First-principles data

[HSE06] thallium bismuth disulfide (TlBiS2) [#160]: calculated electronic band gap = 1.2 eV; vs lab value: TlBiS2 (R-3m): band gap 0.4 eV
[MACE-MPA-0 (machine-learned potential)] In3HgBa [#119]: bulk modulus B = 32 GPa
[r2SCAN] Al3CuCa3Si2 [#189]: N(E) within ~0.2 eV of EF = 0.214 states/eV per atom
[HSEsol] AlMn2LaMg [#119] (remark: doubtful: it relaxed to a cell whose proportions differ from the given one's by over 8%): N(E) within ~0.2 eV of EF = 0.501 states/eV per atom, spin polarisation near the Fermi level = 19.88 %, maximum atom-resolved spin moment = 4.509 Bohr magnetons
[optB88-vdW] TiMoNiAl [F-43m]: average volume per atom = 14 Å^3/atom
[PET-OMAD-S (machine-learned potential)] Ti3La4O12 [#148], +0.75% biaxial strain parallel to (0001) (remark: doubtful: this method may have relaxed the cell to another structure than the given one): average volume per atom = 13 Å^3/atom; vs lab value: unstrained Ti3La4O12 (R-3): volume 12.33 Å³/atom (diffraction)
[PBEsol] B3 aluminum monophosphide, +2% [110] uniaxial strain: average volume per atom = 21 Å^3/atom
[HSE06] Ge2TeS2 [#9]: θD^el = 124.1 K
[vdW-DF2] ZnCuIr2 [#99], +1.5% [100] uniaxial strain: average volume per atom = 15 Å^3/atom
[PET-OMat-S (machine-learned potential)] RbAu3Si [R3m]: wavenumber of the lowest-lying optical phonon at the Brillouin zone centre (negative if imaginary) = 30.04 1/cm
[r2SCAN] V6Mo [R-3], -3% biaxial strain in the (0001) plane: N(E) within ~0.2 eV of EF = 1.312 states/eV per atom
[mTASK] lanthanum orthotantalate (LaTaO4) [#15]: calculated electronic band gap = 5.5 eV
[PBEsol] YRu2GeSi [Fmm2]: average volume per atom = 17 Å^3/atom
[PET-MAD-S 1.6+D3(BJ) (machine-learned potential)] AlGa2Sb3 [#21]: ΔHf = -0.2 eV atom⁻¹
[SevenNet-l3i5 (machine-learned potential)] γ-Ta2Ba4O9 [#176]: ΔHf = -3.0 eV atom⁻¹
[LDA] AlSbO4 [Cmcm] (remark: doubtful: it includes the strain energy of another functional's geometry): ΔHf = -2.2 eV atom⁻¹